According to HSE06, double perovskite strontium aluminum tantalate (-1.2% uniaxial strain along [001]) has a cell volume per atom of 12 Å³ per atom.

According to HISS, In<sub>3</sub>N<sub>2</sub>P (space group P3m1, trigonal) (+2% uniaxial strain along [11-20]) has a cell volume per atom of 18 Å³ per atom.

According to r2SCAN, cobalt disilicide (space group I4/mcm, tetragonal) (at 6 GPa) has a cell volume per atom of 11 Å³ per atom. In the lab, CoSi2 (Fm-3m) at ambient pressure shows a volume of 12.87 Å³/atom (diffraction).

At the PET-OMat-S (machine-learned potential) level, GaLuSe<sub>2</sub> (space group R-3m, rhombohedral) shows a cell volume per atom of 26 Å³ per atom.

At the PBEsol level, Ni<sub>2</sub>TaP<sub>2</sub> (space group P-3m1, trigonal) shows a cell volume per atom of 13 Å³ per atom.

At the PET-OMat-S (machine-learned potential) level, Rh3PtB4 (space group C222) shows a cell volume per atom of 13 Å³ per atom.

At the HSE06 level, Au<sub>3</sub>Ca<sub>2</sub>Si (space group R-3m, rhombohedral) shows a cell volume per atom of 20 Å³ per atom.

At the GFN1-xTB (tight binding) level, In7P2As3Sb2 (space group R3m) shows a cell volume per atom of 29 Å³ per atom.

According to HSE06, PbSnRh<sub>10</sub> (space group C2/m, monoclinic) (-2% uniaxial strain along [100]) has a cell volume per atom of 15 Å³ per atom.

At the rev-vdW-DF2+U level, Lu2CrO6 (space group I-42m) shows a cell volume per atom of 13 Å³ per atom.

At the PBEsol level, AlGa<sub>2</sub>MgBa (space group I-4m2, tetragonal) shows a cell volume per atom of 23 Å³ per atom.

At the PBEsol level, ordered TlCd<sub>0.5</sub>Zn<sub>0.5</sub>F<sub>3</sub> (space group P4/mmm, tetragonal) (-1.2% biaxial strain in the (001) plane) shows a cell volume per atom of 15 Å³ per atom.